We ran HSE03 on MgMnCo2 (space group P4/mmm) (remark: doubtful: it relaxed to a cell whose proportions differ from the given one's by over 8%) and found that its density of states within about 0.2 eV of the Fermi level is 0.443 states/eV per atom, its spin polarisation near the Fermi level is -32.20 %, its shear modulus (Hill average) is 47.76 GPa, its Young's modulus (Hill average) is 115.7 GPa, its elastic constant C11 is 100.8 GPa and its elastic constant C12 is 56.11 GPa.

We ran MACE-MPA-0 (machine-learned potential) on Ca4BiTe2Br (space group I4/mmm) (under an applied pressure of 1 GPa) (remark: without LO-TO splitting) and found that its highest zone-center phonon frequency is 177 cm⁻¹.

We ran PBEsol+D3 on cubic perovskite strontium metasilicate (under an applied pressure of 15 GPa) and found that its volume is 9.2 Å³ per atom. In experiments on SrSiO3 (C2/c) at ambient pressure, the volume is 14.87 Å³/atom (293 K, diffraction).

We ran HSE06 hybrid DFT on Ca3As2P (space group P-62m) (+0.75% uniaxial strain along [0001]) and found that its lowest optical phonon at the zone centre (negative if imaginary) is 90.99 cm⁻¹.

When aluminium selenide (Al2Se3) (space group Cc) (-1% (001) biaxial strain) is calculated with DFT (PBEsol), the lowest optical phonon at the zone centre (negative if imaginary) is 48.53 cm⁻¹, the mean electronic relative permittivity is 6.449 and the long-wavelength refractive index (mean over directions) is 2.540.

When BaCa2MgO (space group P4/mmm) (constrained to the BaSr2MgO lattice) is calculated with MACE-MPA-0 (machine-learned potential) (remark: without LO-TO splitting), the highest zone-center phonon frequency is 187 cm⁻¹.

We ran evGW0@r²SCAN on NaHgSbSe4 (space group I-4) (constrained to the NaHgSbS4 lattice) and found that its calculated band gap is 2.25 eV.

When NaIrSSe (space group R3m) is calculated with PBE0, the calculated smallest direct gap is 2.128 eV.